First-principles data

## CsTmS2 in P63/mmc
r²SCAN and r²SCAN+rVV10 results
static permittivity: 11.1

## reidite-type hafnium silicate
r²SCAN results
static permittivity: 14.0
measured: HfSiO4 (I41/amd): static permittivity 9.71 (powder, LCR meter at 1 MHz)

## chromium niobate in I41md
r²SCAN+U and HSE06 results
static permittivity: 52.4
measured: CrNbO4 (P42/mnm): static permittivity 22 (ceramic, at 4 GHz)

## Cu2Al2TeS3 in C2
r²SCAN results
static permittivity: 8.8

## La2HfO5 in C2/c
r²SCAN results
static permittivity: 23.8

## WMoSe4 in P-6m2
r²SCAN and r²SCAN+rVV10 results
static permittivity: 12.6

## zirconium trichloride in C2/m
r²SCAN and r²SCAN+rVV10 results
static permittivity: 6.3

## tetragonal strontium nickel tungstate
r²SCAN+U and HSE06 results
static permittivity: 19.2
measured: Sr(Ni0.5W0.5)O3 (alloy, I4/m): static permittivity 18 (ceramic, at microwave frequency)

## Ba4Mn3O10 in Cmce
r²SCAN+U and HSE06 results
static permittivity: 19.2

## BaAgAuS2 in Cmme
r²SCAN results
static permittivity: 22.1

## CaPtP2O7 in Imma
r²SCAN results
static permittivity: 9.4

## Mg3NiO4 in Pm-3m
PBEsol+U results
static permittivity: 10.6